[PBE+D3(BJ)] HfPtS4 [P2/m, monoclinic]: mean electron effective mass = 0.43 m_e
[DFT-PBEsol] AuInSb2 [P-4m2, tetragonal], with the lattice vectors of InGaSb2: density of states within about 0.2 eV of the Fermi level = 0.495 states/eV per atom, mean Fermi velocity = 6.777 10⁵ m/s
[PBE+D3] beta-Li3Sb: volume = 17 Å³/atom; vs expt.: volume 17.64 Å³/atom (diffraction)
[DFT-PBE] CrGaO3 [R32, rhombohedral]: net magnetic moment = 0.0 μB/atom
[DFT-PBEsol] ordered Na0.5Li0.5TaO3 [P4/mmm, tetragonal] (remark: without LO-TO splitting): highest zone-center phonon frequency = 952 cm-1
[r2SCAN+rVV10] H12N6NiO4 [C2/m, monoclinic]: volume = 8 Å³/atom
[MACE-MPA-0 (machine-learned potential)] Hf5WN6 [P4/mmm]: bulk modulus = 302 GPa
[PET-OMAD-S (machine-learned potential)] Al2AsBSb2 [P3m1, trigonal]: shear modulus (Hill average) = 34.47 GPa, Young's modulus (Hill average) = 88.02 GPa, elastic constant C11 = 109.5 GPa, elastic constant C12 = 40.06 GPa, elastic constant C13 = 36.77 GPa, elastic constant C33 = 150.2 GPa
[optB86b-vdW] ordered In0.6Al0.4As [R3m, rhombohedral], ε_biax = +2% in the (0001) plane (remark: doubtful: the gap is so narrow that the bands may be crossed or inverted): calculated smallest direct gap = 0.112 eV
[SevenNet-0 (machine-learned potential)] fcc Au: bulk modulus = 135 GPa; vs expt.: bulk modulus 169 GPa (polycrystal, hard-drawn)
[r2SCAN+rVV10] HfMo5CN5 [P3m1], -2.25% biaxial strain in the (0001) plane: density of states within about 0.4 eV of the Fermi level = 0.379 states/eV per atom, energy relative to the unstrained cell = 22.21 meV/atom, mean in-plane stress, positive in tension = -15.95 GPa
[DFT-PBE] SSe5Ti3, 2D sheet: density of states within about 0.2 eV of the Fermi level = 0.228 states/eV per atom